Calculated properties

Within HSE06, CsLiSeO$_4$ (F$\bar{4}$3m, No. 216) is found to have a formation enthalpy of -1.47 eV/atom.

Lu$_2$Au$_2$Sn (P4$_2$/mnm, No. 136) was studied in r2SCAN, where its average volume per atom equals 22.0 Å³/atom.

Within HSE06, Re substituting for Si (next to 6 Co and 3 Ti) in TiCoSi (P31m) (1 in 9) (remark: doubtful: it includes the strain energy of another functional's geometry) is found to have a ΔE$_{sub}$ of 3.50 eV.

The (110) surface of HfO2 (Pca21) (3.6 Å film) was studied in HISS, where its calculated minimum direct band gap equals 6.494 eV. As measured, bulk HfO2 (monoclinic, P21/c) has a smallest direct gap of 5.61 eV (powder, 300 K, diffuse reflectance).

Within PET-OMat-S (machine-learned potential), Hf$_4$NiGe (I422, No. 97) is found to have a formation enthalpy of -0.45 eV/atom.

Within PBEsol, Cs$_4$BeAs$_2$ (R$\bar{3}$m, No. 166) is found to have a bulk modulus B$_0$ of 14 GPa.

Y2RuCoSi2 (P-4m2) was studied in HSEsol, where its density of states within about 0.4 eV of the Fermi energy equals 0.379 states/eV per atom.

Within MS-PBEl, Rh$_2$PdAl$_3$ (P4/mmm, No. 123) is found to have a formation enthalpy of -1.10 eV/atom.

NiTi2O5 (Cmcm) was studied in rigid-ion Morse (force field) (remark: doubtful: it relaxed to a cell whose proportions differ from the given one's by over 8%), where its bulk modulus B$_0$ equals 167 GPa.

Within r2SCAN, RuCu$_5$ (C2/m, No. 12) is found to have a unit cell dimension a of 8.557 Å, a unit-cell parameter b of 2.501 Å, a cell parameter along the c axis of 7.390 Å, a D$_{calc}$ of 9.742 g cm⁻³, an average nearest-neighbor distance ⟨d$_{NN}$⟩ of 2.501 Å and a β (conventional cell) of 115.5 °.

Within r2SCAN, a (101) slab of Ta$_2$VMo$_3$ (P4/mmm, No. 123) (9.0 Å thick) is found to have a surface energy σ of 3.23 J m⁻².

Within TASK, a (110) slab of TaNiAl$_2$ (P4/mmm, No. 123) (6.0 Å thick) is found to have a workfunction of 4.33 eV.

Within HSE06, a (100) surface slab of PdGa$_3$ (~8 Å thick, outermost Ga replaced by Cd) is found to have a workfunction of 4.12 eV.

The (11-20) surface of Na4CdAs2 (R-3m) (7.7 Å film) was studied in r²SCAN+D3(BJ) (remark: doubtful: it includes the strain energy of another functional's geometry), where its surface energy σ equals 0.50 J m⁻².

CoMg$_3$In (P4/mmm, No. 123) was studied in r2SCAN, where its formation enthalpy equals 0.26 eV/atom.

Na$_\text{Li}$ in LiSO$_3$F (C2/m, No. 12) (1 out of 8) was studied in HISS, where its calculated widest band gap in the vicinity of the Fermi level equals 9.219 eV and its calculated HOMO-LUMO energy gap ΔE$_{HL}$ equals 9.219 eV.